Task: estimate the r²SCAN+rVV10 with HSE06 band edges result for Pm-3m BaSnO3(100) on Fm-3m NaBr(100).
Answer: valence offset (film less substrate) -0.962 eV and conduction offset (film less substrate) -3.72 eV

Q: What does r²SCAN+rVV10 with HSE06 band edges give for Pm-3m KMgF3(100) on R-3m Ba3Nb2O8(01-12)?
A: The valence offset (film less substrate) is -2.22 eV and the conduction offset (film less substrate) is 1.39 eV.

Q: What does r²SCAN+rVV10 give for Fm-3m InTe(111) on R-3c InF3(01-12) (remark: this method failed a lab check: work of separation)?
A: The work of separation is 0.677 J/m².

Task: estimate the r²SCAN+rVV10 result for the ErAs(100)/PtSi(011) interface.
Answer: work of separation 1.32 J/m², shortest distance across 2.37 Å and contact potential -0.942 eV

In the lab, Ti5Si3 (P63/mcm) shows a bulk modulus of 140 GPa (single crystal, Hill average of elastic constants measured by resonance).
Q: What does DFT (r2SCAN) give for pentatitanium trisilicide (#193)?
A: The bulk modulus is 148 GPa.

Task: estimate the r²SCAN+rVV10 result for the MgBr2(0001)/Ge4As2Te7(0001) interface.
Answer: work of separation 0.198 J/m², shortest distance across 3.76 Å and interface dipole -0.0879 eV

Task: estimate the DFT (r2SCAN) result for WMo3Si8 (#123).
Answer: magnetic moment 0.0 μB/atom

Task: estimate the r²SCAN+rVV10 with HSE06 band edges result for Fm-3m Pt(100) on P4/nmm PbClF(001) (remark: this method failed a lab check: a barrier's change between two metals on one substrate).
Answer: electron barrier 1.53 eV and hole barrier 2.76 eV

Q: What does r²SCAN+rVV10 give for the Bi2Te3(0001)/cubic GaN(110) interface?
A: The work of separation is 0.360 J/m², the shortest distance across is 2.95 Å and the interface dipole is -0.367 eV.

Q: What does r²SCAN+rVV10 with HSE06 band edges give for Fm-3m Cu(111) on Fm-3m Li2O(111) (remark: this method failed a lab check: a barrier's change between two metals on one substrate)?
A: The electron barrier is 4.89 eV and the hole barrier is 1.78 eV.

Task: estimate the DFT (r2SCAN) result for the interface between RhSi and GaAs(100).
Answer: interface energy 1.33 J/m²

Q: What does r²SCAN+rVV10 give for the hexagonal Co(0001)/Cs2SnCl6(111) interface (remark: this method failed a lab check: work of separation)?
A: The work of separation is 0.880 J/m².